DFT results

Mn3Pb (space group Pm-3m) | r2SCAN+SOC (remark: not the ground state) | density of states within about 0.2 eV of the Fermi level: 1.138 states/eV per atom | largest spin moment on one atom: 3.942 μB | largest orbital moment on one atom, in size: 0.018 μB
VWS2Te2 (space group P3m1) | r2SCAN+rVV10 | density of states within about 0.2 eV of the Fermi level: 0.170 states/eV per atom | spin polarisation near the Fermi level: 19.20 % | largest spin moment on one atom: 1.021 μB
Mg2NiAg (space group Fm-3m) | SCAN | density of states within about 0.2 eV of the Fermi level: 0.414 states/eV per atom | mean Fermi velocity: 8.107 10⁵ m/s
Ca2RuRhGe2 (space group P-4m2), using the Sr2RuRhGe2 cell parameters | PBEsol | density of states within about 0.2 eV of the Fermi level: 0.611 states/eV per atom | Drude plasma energy (mean over directions): 2.884 eV | Drude plasma energy (in the basal plane): 2.869 eV | Drude plasma energy (along c): 2.914 eV | resistivity times mean free path, ρλ (mean over directions): 20.19 10⁻¹⁶ Ω m² | resistivity times mean free path, ρλ (in the basal plane): 20.76 10⁻¹⁶ Ω m²
V4C2AsSe (space group P-6m2) | r2SCAN+SOC | density of states within about 0.2 eV of the Fermi level: 0.652 states/eV per atom
Ca4Ga2Al (space group R-3m) | LDA | density of states within about 0.2 eV of the Fermi level: 0.556 states/eV per atom
L12 TaCo3, biaxially strained by +0.75% in the (001) plane | r²SCAN | density of states within about 0.2 eV of the Fermi level: 0.700 states/eV per atom | mean Fermi velocity: 2.962 10⁵ m/s | energy relative to the unstrained cell: 1.797 meV/atom | mean in-plane stress, positive in tension: 3.188 GPa
TiPd2Sb (space group P4/mmm) | r2SCAN+SOC | density of states within about 0.2 eV of the Fermi level: 0.544 states/eV per atom | mean Fermi velocity: 3.385 10⁵ m/s
SnSe (space group R-3m), using the GeSe cell parameters | BEEF-vdW (remark: doubtful: it relaxed to a cell whose proportions differ from the given one's by over 8%) | density of states within about 0.2 eV of the Fermi level: 0.188 states/eV per atom | mean Fermi velocity: 5.135 10⁵ m/s
Mg2LaAs2 (space group P-3m1) | HSE06 | density of states within about 0.2 eV of the Fermi level: 0.284 states/eV per atom
Ni3Ge (space group P63/mmc), -2.4% strain applied along the [1-100] axis | r²SCAN | density of states within about 0.2 eV of the Fermi level: 0.688 states/eV per atom | energy relative to the unstrained cell: 5.171 meV/atom | uniaxial stress, positive in tension: -6.188 GPa
Cd2AgSn (space group F-43m) | PBEsol | density of states within about 0.2 eV of the Fermi level: 0.497 states/eV per atom | mean Fermi velocity: 10.50 10⁵ m/s
Ti2ZrAl6 (space group P6/mmm) | HISS | density of states within about 0.2 eV of the Fermi level: 0.478 states/eV per atom
Mn3Pt2 (space group P4/mmm) | LDA (remark: not the ground state; doubtful) | density of states within about 0.2 eV of the Fermi level: 1.109 states/eV per atom | spin polarisation near the Fermi level: 16.63 % | largest spin moment on one atom: 3.453 μB
PtGe2 (space group Pnnm), (001) in-plane biaxial strain of +2%, no out-of-plane cell relaxation | HISS | density of states within about 0.2 eV of the Fermi level: 0.269 states/eV per atom | energy relative to the unstrained cell: 16.57 meV/atom | mean in-plane stress, positive in tension: 7.282 GPa
Pd3Cu2Ge (space group Cmmm), -1% uniaxial strain along [010] | HSE06 | density of states within about 0.2 eV of the Fermi level: 0.204 states/eV per atom | energy relative to the unstrained cell: 0.516 meV/atom | uniaxial stress, positive in tension: -1.134 GPa
TiSi2 (space group Cmcm), using the ZrSi2 cell parameters | r²SCAN | density of states within about 0.2 eV of the Fermi level: 0.317 states/eV per atom | Drude plasma energy (mean over directions): 2.914 eV | resistivity times mean free path, ρλ (mean over directions): 25.67 10⁻¹⁶ Ω m²; vs lab value: unstrained TiSi2 (Fddd): plasma energy 4.2 eV (Drude fit to optical constants)
YNiGe (space group P4/nmm) | HSE06 | density of states within about 0.2 eV of the Fermi level: 0.597 states/eV per atom
TaAl (space group P-6m2) | vdW-DF | density of states within about 0.2 eV of the Fermi level: 0.503 states/eV per atom | mean Fermi velocity: 5.712 10⁵ m/s
InAl2AsBi2 (space group P3m1), on the lattice of InAl2AsSb2 | r²SCAN | density of states within about 0.2 eV of the Fermi level: 0.049 states/eV per atom
RuCo3Ni2 (space group P3m1) | optB88-vdW | density of states within about 0.2 eV of the Fermi level: 1.226 states/eV per atom | spin polarisation near the Fermi level: -49.71 % | largest spin moment on one atom: 1.653 μB
Zr2SSeTe2 (space group P3m1) | LDA | density of states within about 0.2 eV of the Fermi level: 0.430 states/eV per atom
CoRh2In (space group Fm-3m) | HSE06 | density of states within about 0.2 eV of the Fermi level: 0.293 states/eV per atom | spin polarisation near the Fermi level: -13.62 % | shear modulus (Hill average): 80.76 GPa | Young's modulus (Hill average): 209.7 GPa | elastic constant C11: 248.3 GPa | elastic constant C12: 136.1 GPa
V6TaMo (space group P4/mmm) | rMS-RPBEl | density of states within about 0.2 eV of the Fermi level: 1.629 states/eV per atom
TaPt2SSe5 (space group P3m1), at 3 GPa | HSE06+D3(BJ) | density of states within about 0.2 eV of the Fermi level: 0.238 states/eV per atom
SrCa2Zn (space group P4mm) | HSE06 | density of states within about 0.2 eV of the Fermi level: 0.813 states/eV per atom | mean Fermi velocity: 3.974 10⁵ m/s
YZrLi2 (space group Fm-3m), using the YZrZn2 cell parameters | PBEsol+SOC | density of states within about 0.2 eV of the Fermi level: 1.332 states/eV per atom
YAu5 (space group F-43m) | BLYP | density of states within about 0.2 eV of the Fermi level: 0.605 states/eV per atom
TiTa3N4 (space group P-6m2) | r²SCAN | density of states within about 0.2 eV of the Fermi level: 0.435 states/eV per atom
rhombohedral LaFeO3, biaxially strained by -1.2% in the (0001) plane | r2SCAN+rVV10 | density of states within about 0.2 eV of the Fermi level: 0.275 states/eV per atom | spin polarisation near the Fermi level: -23.20 % | largest spin moment on one atom: 3.863 μB | energy relative to the unstrained cell: 3.141 meV/atom | mean in-plane stress, positive in tension: -3.175 GPa; vs lab value: unstrained LaFeO3 (Pnma): ordered moment 4.6 μB (for Fe)
Cu3Au-type PtNi3, biaxially strained by -2% in the (110) plane | SCAN | density of states within about 0.2 eV of the Fermi level: 0.800 states/eV per atom | mean Fermi velocity: 3.689 10⁵ m/s | spin polarisation near the Fermi level: -58.97 % | largest spin moment on one atom: 0.930 μB
Sb3GaAlN5 (space group R3m) | PBEsol | density of states within about 0.2 eV of the Fermi level: 0.294 states/eV per atom